DFT (PBE) gives hexagonal NiCoIn (space group P63/mmc) (in the unit cell of NiAuIn) a calculated band gap of 0.0 eV.
DFT (PBE) gives tetragonal CaOsO3 (space group I4/mcm) a calculated density of 7.673 g/cm³, a mean nearest-neighbour distance of 2.066 Å, a lattice parameter a of 5.612 Å, a unit cell dimension c of 7.650 Å and an average Os-site bond length (6 nearest neighbors) of 2.015 Å.
DFT (r2SCAN) predicts that cubic ordered Ge0.125Si0.875 (space group P-43m) (remark: doubtful: it includes the strain energy of another functional's geometry) has a ΔE_f of 0.0 eV atom⁻¹.
DFT (PBE) predicts that trigonal Ga3SbAs2 (space group P3m1) has a stiffness matrix element C44 of 30.95 GPa.
DFT (PBE) gives Co3Fe (space group Pm-3m) a bulk modulus of 202 GPa.
PBE+U gives V2ReO6 (space group P42/mnm) a lattice parameter a of 4.637 Å and a unit cell dimension c of 9.260 Å.
In experiments on Si3N4 (P63/m), the volume is 10.39 Å³/atom (200 K, diffraction). DFT (LDA) predicts that beta-silicon nitride has a mean atomic volume of 10 Å³/atom.
DFT (PBEsol) predicts that W3Re (space group Immm) (+3% uniaxial strain along [001]) has a first-shell Re bond distance (max.) of 2.788 Å and an average transverse strain of -0.820 %.
MACE-MPA-0 (machine-learned potential) predicts that cubic HGaO2 (space group Pa-3) has a total energy with respect to the Pmn21 structure of 99.33 meV per atom.
DFT (PBE) predicts that ilmenite-type sodium niobate (+1% axial strain in the [11-20] direction) has an average transverse strain of -0.309 %.
WC predicts that Nb2S5 (space group I4/mmm) has a minimum optical phonon frequency ω_min at the Γ point (imaginary modes negative) of -51.82 cm^-1.
DFT (PBEsol) gives CoPt2NiSi4 (space group Pm) (+1% biaxial strain in the (001) plane) a mean atomic volume of 13 Å³/atom.
DFT (PBE) predicts that CrTiN2 (space group P4/mmm) has a calculated density of 5.732 g/cm³, a mean nearest-neighbour distance of 2.091 Å, a lattice parameter a of 2.976 Å, a unit cell dimension c of 4.182 Å and an average Ti-site bond length (6 nearest neighbors) of 2.100 Å.
DFT (LDA) gives tetragonal indium(III) sulfide (In2S3) (space group I41/amd) (-1.5% biaxial strain parallel to (001)) an effective mass of electrons of 0.15 m_0.
GLLB-SC predicts that monoclinic ordered Mg0.5Zn0.5O (space group Pm) ([001], [010] shear strain component = +1.5%) has an effective mass of electrons of 0.34 m_0.
WC gives TiNbSi4 (space group F222) an electronic density of states near the Fermi level (within about 0.2 eV) of 0.263 states/eV per atom.